crystal; space group; case; functional; remark; calculated electronic band gap [eV]; experiment
orthorhombic Ge2O3; No. 63; -; r²SCAN+rVV10; -; 2.5; -
wurtzite ZnSe; -; uniaxially strained by +1% along [0001], zero transverse strain; PBE; -; 1.1; unstrained ZnSe (wurtzite, P63mc): band gap = 2.8 eV (300 K, direct)
monoclinic ordered Zn0.25Cd0.75S; No. 8; -; HSE06@PBE; -; 2.3; -
monoclinic ordered W0.5Mo0.5Se1.75Te0.25; No. 6; (001) in-plane biaxial strain of +2%; PBE+D3(BJ); -; 0.6; -
rhombohedral Sn3CdS4; No. 166; -3% uniaxial strain parallel to [0001]; MS2; doubtful: so small a gap may close between the k-points; 0.0; -
tetragonal Pt2Co3Si10; No. 139; (100) in-plane biaxial strain of -0.5%; TPSS; -; 0.0; -
monoclinic Sn2NbSe6; No. 12; lattice parameters set to NbPt2Se6 values; LDA; -; 0.0; -
rhombohedral AlCuO2; No. 160; at p = 4.5 GPa; PBE+D4; -; 0.8; -
CaIn2Si2; P4mm; +1.5% uniaxial strain along [001]; PBE+D4; -; 0.0; -
hexagonal GeSb4Te7; P-3m1; +1% biaxial strain in the (0001) plane; HSE06@PBE; doubtful: the step to a band edge, which was taken from another method's bands, may not hold here; 0.2; GeSb4Te7 (amorphous): optical gap = 0.5 eV (film, optical transmission)
FeAl; Pm-3m; +2% uniaxial strain along [001]; LDA; -; 0.0; unstrained FeAl (Pm-3m): band gap = 0 eV (metallic, no gap)
ordered In0.5Ga0.5S0.75Te0.25; -; isolated sheet; HSE06; -; 2.0; -
SmSI-type HfNCl; -; (0001) in-plane biaxial strain of +0.8%; PBEsol0; -; 3.9; unstrained HfNCl (β, R-3m): band gap = 3.5 eV (indirect, approximate)
orthorhombic ordered Na0.5Li0.5TaO3; No. 65; -; LDA; -; 2.3; -
Sn3SiGe4; Cm; -; PBE0; doubtful: the k-mesh, or the interpolation on it, may be too coarse; 0.5; -
orthorhombic Sn2In3Ag3; No. 25; at p = 2 GPa; r2SCAN; -; 0.0; -
RhAl; Pm-3m; on the lattice of NiAl; rSCAN; -; 0.0; -
hexagonal ordered K0.5Li0.5S; No. 194; -; HSE06@PBE; -; 2.7; -
InGa3O6; Cm; -; PBE; -; 1.9; (In0.25Ga0.75)2O3 (alloy): band gap = 4.55 eV (PLD film)
ScTaInC; P3m1; P3m1 order with 17% unlike pairs; PBE; -; 0.0; -
monoclinic ordered Ta0.5Nb0.5N; No. 5; (010) in-plane biaxial strain of -0.5%; PBE; -; 0.0; -
tetragonal ordered Hf0.5Zr0.5O2; No. 115; -; rev-vdW-DF2; -; 4.3; -
CuAu-ordered GaAlAs2; P-4m2; -; LDA; -; 1.0; -
monoclinic Al3PAs2; No. 9; -; r2SCAN; -; 1.8; -